{"compound": "1T-niobium(IV) telluride", "system": "uniaxial strain ∥ [11-20]: +1.5%", "method": "r2SCAN+D3(BJ)", "density of states within about 0.2 eV of the Fermi energy [states/eV per atom]": 0.638, "Fermi velocity averaged over the Fermi surface [10⁵ m/s]": 4.471, "elastic strain energy [meV atom⁻¹]": 1.714, "uniaxial tensile stress (negative in compression) [GPa]": 1.397}
{"compound": "AgBiO2", "space_group": "R-3m, No. 166", "method": "MACE-MPA-0 (machine-learned potential)", "volume per atom [Å³ per atom]": 18.9}
{"compound": "Nb4CuGa", "space_group": "I422, No. 97", "method": "HSE06", "K0 [GPa]": 186}
{"compound": "MgIr2Ga", "space_group": "Fm-3m", "method": "PBEsol", "lowest optical-branch frequency at the BZ center (negative for an imaginary mode) [1/cm]": 139.9}
{"compound": "PtAu2", "space_group": "I4/mmm", "method": "EAM (force field)", "volume per atom [Å³ per atom]": 16.4}
{"compound": "Y2Ge2O7", "space_group": "C2/m", "method": "r2SCAN+D3(BJ)", "volume per atom [Å³ per atom]": 14.0, "observed": "Y2Ge2O7 (P43212): volume 13.01 Å³/atom (295 K, diffraction)"}
{"compound": "Ag3NbS2Te2", "space_group": "C2, No. 5", "method": "r2SCAN", "transverse acoustic velocity vT in polycrystalline form [km s⁻¹]": 1.232, "Debye temperature ΘD from the average sound velocity [K]": 137.8}
{"compound": "Ta3Se2", "space_group": "I4/mmm, No. 139", "method": "HSE06", "density of states within about 0.2 eV of the Fermi energy [states/eV per atom]": 0.352}
{"compound": "ThCr2Si2-type SrCo2Si2", "space_group": "I4/mmm, No. 139", "method": "MS2", "density of states within about 0.2 eV of the Fermi energy [states/eV per atom]": 0.286}
{"compound": "Ag2IrCuAl2", "space_group": "F222", "method": "r2SCAN+SOC", "remark": "doubtful: this method may have relaxed the cell to another structure than the given one", "formation enthalpy [eV/atom]": -0.15}
{"compound": "BaSrScNbO6", "space_group": "Cm, No. 8", "system": "ε_biax = +0.5% in the (001) plane", "method": "r2SCAN", "lattice parameter along the a axis [Å]": 10.03, "unit-cell parameter b [Å]": 5.800, "unit cell dimension c [Å]": 5.777, "ρ [g/cc]": 5.574, "average nearest-neighbour interatomic distance [Å]": 2.144, "minimum distance from Sr to its nearest neighbors [Å]": 2.639}
{"compound": "RbCd4P2Bi", "space_group": "R-3m, No. 166", "method": "MS-PBEl", "formation enthalpy [eV/atom]": -0.14}
{"compound": "B7P2As3Sb2", "space_group": "R3m, No. 160", "method": "r2SCAN", "lowest optical-branch frequency at the BZ center (negative for an imaginary mode) [1/cm]": 66.52}
{"compound": "Pt2Cu5Ni", "space_group": "I4/mmm, No. 139", "method": "r2SCAN", "remark": "doubtful: the average over energy may be far from the value at the Fermi level itself, and can even change the other way", "density of states within about 0.2 eV of the Fermi energy [states/eV per atom]": 0.679}
{"compound": "LaSrPdAg", "space_group": "Amm2, No. 38", "method": "PBEsol", "lowest optical-branch frequency at the BZ center (negative for an imaginary mode) [1/cm]": 75.11, "EPC constant λ": 0.387, "conduction-electron mean free path at 300 K [nm]": 5.188}
{"compound": "SrCaPt3Zn", "space_group": "R3m, No. 160", "method": "PBEsol", "formation enthalpy [eV/atom]": -0.83}
{"compound": "KLaHf2O6", "space_group": "P4/mmm", "system": "on the lattice of KLaTi2O6", "method": "r2SCAN", "calculated energy gap [eV]": 4.27}
{"compound": "TaZrMo2P4", "space_group": "Pmm2, No. 25", "method": "mBEEF", "formation enthalpy [eV/atom]": -0.80}
{"compound": "Mo2Cu", "space_group": "I4/mmm", "method": "LDA", "formation enthalpy [eV/atom]": 0.29}
{"compound": "IrPdMg2", "space_group": "Fm-3m", "method": "PET-MAD-S 1.6 (machine-learned potential)", "formation enthalpy [eV/atom]": -0.53}
{"compound": "ordered Rb0.5Li0.5I", "space_group": "Cmcm, No. 63", "method": "r2SCAN+D3(BJ)", "volume per atom [Å³ per atom]": 38.8}
{"compound": "Ti2CoIr2CuGa2", "space_group": "P-4m2", "method": "r2SCAN", "remark": "without LO-TO splitting", "top zone-centre optical mode [1/cm]": 297}
{"compound": "InAl3N3P", "space_group": "P3m1, No. 156", "method": "PBEsol", "lowest optical-branch frequency at the BZ center (negative for an imaginary mode) [1/cm]": 84.00}
{"compound": "Zr4InO2S", "space_group": "P-6m2", "method": "HSE06", "density of states within about 0.2 eV of the Fermi energy [states/eV per atom]": 0.408}
{"compound": "D019 Ni3Sn", "method": "LDA", "volume per atom [Å³ per atom]": 12.1, "observed": "volume 12.89 Å³/atom (diffraction)"}
{"compound": "ordered In0.5Al0.5As0.25P0.75", "space_group": "R3m, No. 160", "method": "PBEsol", "remark": "without LO-TO splitting", "top zone-centre optical mode [1/cm]": 435}
{"compound": "LuCoSi", "space_group": "P4/nmm, No. 129", "method": "r2SCAN", "volume per atom [Å³ per atom]": 16.2}
{"compound": "AgGeP", "space_group": "R3m", "method": "HSE06", "volume per atom [Å³ per atom]": 22.4}
{"compound": "CaBeSi", "space_group": "F-43m, No. 216", "method": "HSE12s", "volume per atom [Å³ per atom]": 20.5}
{"compound": "TaW3Mo4", "space_group": "Pmmm, No. 47", "system": "in the TaV3Mo4 lattice", "method": "r2SCAN+SOC", "remark": "doubtful", "density of states within about 0.2 eV of the Fermi energy [states/eV per atom]": 0.449}
{"compound": "SnPbGe4S2Te4", "space_group": "Cm, No. 8", "system": "ε_biax = +1.5% in the (001) plane", "method": "PET-OMAD-S (machine-learned potential)", "remark": "without LO-TO splitting", "top zone-centre optical mode [1/cm]": 196}
{"compound": "InAl7N5AsP2", "space_group": "Pm", "method": "r2SCAN", "minimum distance from P to its nearest neighbors [Å]": 2.231, "first-shell P bond distance (max.) [Å]": 2.401}